HSE06@PBE gives trigonal Cd2Zn2S3Se [P3m1, trigonal] a calculated largest gap near EF of 1.746 eV and a calculated energy of the lowest unoccupied state relative to the highest occupied state of 1.746 eV. PBE+D3(BJ) gives W-site Mo in hexagonal NbWSe4 [P-6m2, hexagonal] (1/4 substitution) a N(E) within ~0.4 eV of EF of 0.398 states/eV per atom. DFT-PBE predicts that tetragonal ordered PbSi1.5Ge2.5 [I-4m2, tetragonal] has a N(E) within ~0.4 eV of EF of 0.104 states/eV per atom. DFT-r2SCAN predicts that the B31 NiSi (001) surface (d_slab = 8.4 Å) (remark: doubtful: it includes the strain energy of another functional's geometry) has a surface energy per unit area of 2.08 J m-2. r2SCAN+D3(BJ) predicts that hexagonal Na6ZnSe4 [P63mc, hexagonal] (remark: doubtful: it includes the strain energy of another functional's geometry) has a formation energy per atom of -1.22 eV/atom. DFT-r2SCAN gives an atomically thin sheet of alpha-GeSe [Pnma, orthorhombic] (4-layer slab) a calculated band gap of 1.11 eV. In the lab, GeSe (Pnma) shows a band gap of 1.26 eV (nanostructure, 4 layers, diffuse reflectance). PBEsol+D3 predicts that the (001) surface of theta-Al2O3 [C2/m] (22.0 Å film) (remark: doubtful: it includes the strain energy of another functional's geometry) has a surface energy per unit area of 2.23 J m-2. In experiments on Al2O3 (phase not stated), the mean surface energy is 0.905 J/m² (polycrystal). SevenNet-l3i5 (machine-learned potential) gives a neutral Si vacancy in tetragonal SiC [I4/mmm, tetragonal] (+2% biaxial (001) strain, 32-atom supercell, Si-rich conditions) an energy of formation of 1.21 eV. DFT-PBEsol gives a neutral Ti vacancy (site 2 of 2) in orthorhombic ordered Zr0.25Ti0.75O2 [C222, orthorhombic] (36 atoms per supercell) an average outward displacement of the defect's nearest neighbors of 0.231 Å and a largest displacement magnitude among host-lattice atoms of 0.591 Å. DFT-PBEsol predicts that Co substituting for Cr in CuCrO2 [C2/m] (1 in 8) has a lattice parameter along the a axis of 4.934 Å, a unit cell dimension b of 2.936 Å, a lattice parameter c of 5.951 Å, a ⟨d⟩ from the doped site to its 6 NNs of 1.918 Å and a per-atom volume change ΔV/V0 of -0.986 %. DFT-PBE gives the cubic CrFeCoSi (110) surface [F-43m, cubic] (d_slab = 8.0 Å) (remark: doubtful) a surface energy per unit area of 2.34 J m-2. DFT-PBE predicts that a neutral N vacancy (site 3 of 8) in monoclinic ordered Ge1.5Si1.5N4 [Pm, monoclinic] (pure-element reservoirs, 28-atom supercell) (remark: doubtful: it includes the strain energy of another functional's geometry) has an energy of formation of 2.94 eV. DFT-PBE gives CrCTe [Pmn21] a lattice parameter along the a axis of 3.394 Å, a unit cell dimension b of 4.706 Å, a lattice parameter c of 5.789 Å, a density ρ of 6.883 g cm⁻³, a mean nearest-neighbour distance of 2.088 Å and a shortest interatomic distance of 2.044 Å. vdW-DF-cx predicts that the orthorhombic ordered Ge0.5Si0.5O2 (010) surface [Cmmm, orthorhombic] (d_slab = 6.2 Å) has an E_vac − E_CBM of 5.94 eV. DFT-r2SCAN predicts that monoclinic In5AlN2Sb4 [Pm, monoclinic] has a N(E) within ~0.4 eV of EF of 0.146 states/eV per atom. PET-OMat-S (machine-learned potential) predicts that the trigonal ordered ZnS0.5Te0.5 (11-20) surface [P3m1, trigonal] (d_slab = 4.0 Å) has a surface energy per unit area of 0.12 J m-2.